DFT results

| formula | space group | case | lab value | functional | remark | result |
|---|---|---|---|---|---|---|
| trigonal RbCdBiI$_{6}$ | P312 | at 1.5 GPa | - | DD-PBE0 | - | calculated minimum direct band gap 4.008 eV |
| InCdBiCl6 | P312 | - | - | EV93 | - | calculated minimum direct band gap 3.344 eV |
| rhombohedral YSc$_{2}$AlN$_{4}$ | R3m | - | - | PBEsol | doubtful: the gap is so narrow that the bands may be crossed or inverted | calculated minimum direct band gap 1.232 eV |
| hexagonal CsMgI$_{3}$ | P6$_{3}$/mmc | - | band gap 4.8 eV (CsNiCl3 type, approximate value) | LDA | - | calculated minimum direct band gap 3.065 eV |
| orthorhombic GaVO$_{4}$ | Cmcm | - | - | PBEsol | - | calculated minimum direct band gap 3.232 eV |
| Mg3CdHg2Se6 | C2/m | on the lattice of Mg3CdHg2S6 | - | DSH | - | calculated minimum direct band gap 2.397 eV |
| trigonal Ba$_{3}$Bi$_{2}$ | P-3m1 | - | - | PBEsol | doubtful: the gap is so narrow that the bands may be crossed or inverted | calculated minimum direct band gap 0.375 eV |
| trigonal PbSWO$_{6}$ | P3 | - | - | HSE06 | - | calculated minimum direct band gap 4.369 eV; hole effective mass m$_{h}$* harmonically averaged over directions 2.637 m0; G$_{VRH}$ 20.51 GPa; Young's modulus E in the Hill approximation 52.35 GPa; C11 86.70 GPa; C12 37.11 GPa |
| rhombohedral RbAuF$_{6}$ | R-3 | - | - | BEEF-vdW | - | calculated minimum direct band gap 2.094 eV |
| tetragonal MgTe | P4$_{2}$/mnm | at 1.5 GPa | MgTe (F-43m) at ambient pressure: band gap 3.6 eV | evGW@r²SCAN | - | calculated minimum direct band gap 4.546 eV |
| orthorhombic Cu$_{2}$SiSe$_{3}$ | Imm2 | - | - | HSE06 | doubtful | calculated minimum direct band gap 0.653 eV |
| monoclinic Cs$_{2}$NaInBr$_{4}$ | P2/m | - | - | PBEsol | - | calculated minimum direct band gap 2.835 eV |
| Ag2TlInI4 | P2/m | on the lattice of Na2TlInI4 | - | HSE06 | - | calculated minimum direct band gap 2.579 eV |
| rhombohedral Pb$_{2}$HgSnSe$_{4}$ | R-3m | - | - | HSE06 | - | calculated minimum direct band gap 0.556 eV |
| orthorhombic PbO$_{2}$ | Pnma | - | - | HSE06 | doubtful | calculated minimum direct band gap 0.830 eV |
| Ca2AlBiO6 | I4/m | - | - | HSE06 | - | calculated minimum direct band gap 3.054 eV |
| tetragonal MgCdHg$_{2}$Se$_{4}$ | I-42m | - | - | LDA | - | calculated minimum direct band gap 0.238 eV |
| orthorhombic PbZn$_{4}$Te$_{5}$ | Imm2 | constrained to the HgZn$_{4}$Te$_{5}$ lattice | - | HSE06 | - | calculated minimum direct band gap 2.114 eV |
| hexagonal RbCuS | P6$_{3}$/mmc | - | - | vdW-DF-cx | - | calculated minimum direct band gap 0.649 eV |
| K4NiP2S8 | P-1 | - | - | PBEsol | - | calculated minimum direct band gap 1.205 eV |
| InAl2P3 | Imm2 | - | - | DD-RSH-CAM | - | calculated minimum direct band gap 2.393 eV |
| monoclinic PdAs$_{2}$ | C2/c | - | - | LDA | - | calculated minimum direct band gap 0.454 eV |
| monoclinic NiP$_{2}$ | - | ε$_{biax}$ = +3% in the (010) plane, all other strains zero | unstrained NiP2 (monoclinic, C2/c): band gap 0.5 eV (polycrystal, thermal gap extrapolated to 0 K, resistivity vs temperature) | M06-SX | doubtful: the k-points may have missed a band edge, or a crossing of bands | calculated minimum direct band gap 2.072 eV |
| rhombohedral Sr$_{2}$AgO$_{2}$Cl | R-3m | - | - | HSE06 | - | calculated minimum direct band gap 4.446 eV |
| hexagonal ScAl$_{2}$N$_{3}$ | P-6m2 | uniaxial strain ∥ [1-100]: +1.5% | - | PBEsol | - | calculated minimum direct band gap 2.424 eV |
| rhombohedral Mo$_{2}$SSe$_{2}$Te | R3m | (0001)-plane biaxial strain: +2.4% | - | LC-ωPBE | - | calculated minimum direct band gap 3.690 eV |
| rhombohedral YZnAsS | R-3m | - | - | r²SCAN+rVV10 | - | calculated minimum direct band gap 0.574 eV |
| orthorhombic AlBP$_{2}$ | Pmn2$_{1}$ | - | - | LDA | - | calculated minimum direct band gap 0.526 eV |
| ordered Sr0.5Ca0.5C2N2S2 | C2, No. 5 | - | - | HSE06 | - | calculated minimum direct band gap 4.910 eV |
| monoclinic BaTiTa$_{2}$O$_{8}$ | C2/m | constrained to the BaTiV$_{2}$O$_{8}$ lattice | - | HSE06 | - | calculated minimum direct band gap 4.876 eV |
| rhombohedral MgGa$_{2}$O$_{4}$ | R3m | - | - | DD-RSH-CAM | - | calculated minimum direct band gap 6.106 eV |
| orthorhombic RbSe | Immm | constrained to the KSe lattice | - | mBEEF | - | calculated minimum direct band gap 2.038 eV |